SevenNet-0 (machine-learned potential) gives tetragonal ZnY2Si (space group #123) a C44 of 24.23 GPa, a Poisson's ratio (Hill) of 0.379, a longitudinal sound speed in the polycrystalline material of 4.259 km s⁻¹, an isotropic aggregate VS of 1.879 km s⁻¹ and a ΘD (elastic) of 225.5 K.
PBEsol gives monoclinic Al6N3As2P (space group #8) an average volume per atom of 15.2 Å³/atom.
EV93 gives Pb3CdSe2Te2 (space group R-3m) (+1.5% biaxial strain in the (11-20) plane) a computed min. direct gap of 1.137 eV.
LDA gives rhombohedral HfY2MgO6 (space group #148) (remark: doubtful: it includes the strain energy of another functional's geometry) an enthalpy of formation of -3.66 eV atom⁻¹.
Measurements on CB4Cl6O (R3m) at ambient pressure find a volume of 22.69 Å³/atom (292 K, diffraction). HSE06+D3 predicts that rhombohedral CB4Cl6O (space group #160) (under 1.5 GPa) has an average volume per atom of 19.9 Å³/atom.
r2SCANh gives Sn3HfS3Se5 (space group P3m1) (+2% biaxial strain in the (0001) plane, other dimensions held) a photon energy at which the absorption coefficient reaches 10 μm⁻¹ of 2.479 eV, a R at 589 nm of 28.94 %, a 589 nm refractive index of 3.328, an extinction coefficient at 589 nm of 0.052, a 193 nm refractive index of 2.443 and an extinction coefficient at 193 nm of 2.150.
r2SCAN predicts that orthorhombic Rb2KCs3O6 (space group #44) (+1.2% biaxial strain parallel to (001)) has an average volume per atom of 24.4 Å³/atom.
HSE06 predicts that orthorhombic MnSe (space group #63) (with the lattice vectors of TiSe) has a max. atomic spin moment ms of 4.495 μ_B.
Measurements on unstrained Ba2In2O5 (Ima2) find a volume of 16.97 Å³/atom (diffraction). r2SCAN predicts that Ba2In2O5 (space group Ima2) (+1% biaxial strain in the (001) plane) has an average volume per atom of 17.3 Å³/atom.
HSE06 gives tetragonal Zr4CoN5 (space group #87) (moments aligned ferromagnetically) an average volume per atom of 11.6 Å³/atom.
MACE-MPA-0 (machine-learned potential) predicts that rhombohedral NiCoIn2Sb2 (space group #160) has an average volume per atom of 20.3 Å³/atom.
rev-vdW-DF2 gives rhombohedral GeSe2 (space group #166) (with the lattice vectors of HfSe2) a density of states N(E) averaged over approximately EF ± 0.2 eV of 0.594 states/eV per atom and an average electron speed at the Fermi level of 2.788 10⁵ m/s.
mBJ gives triclinic ordered KSbS0.5Se1.5 (space group #1) a computed bandgap energy of 2.02 eV.
r2SCAN+D3(BJ) predicts that C10H8Cl2AuI2N2 (space group P-1) (remark: doubtful: a missing or small moment may come from starting with too little spin, or none) has a density of states N(E) averaged over approximately EF ± 0.4 eV of 0.110 states/eV per atom.
r2SCAN predicts that rhombohedral Ti2Zr2C3N (space group #166) has an enthalpy of formation of -1.23 eV atom⁻¹.
EV93 predicts that trigonal RhCaO6Br (space group #149) (remark: doubtful) has a direction-averaged optical dielectric constant of 9.434 and a n_avg (long-wavelength limit, mean over directions) of 3.071.